Benchmark for FeMo3S4 (P-1)

Volume: expt.: 16.79 Å³/atom (diffraction) | calculated: MACE-MPA-0 (machine-learned potential) 16.66 Å³/atom; r2SCAN 16.97 Å³/atom; PBEsol 15.98 Å³/atom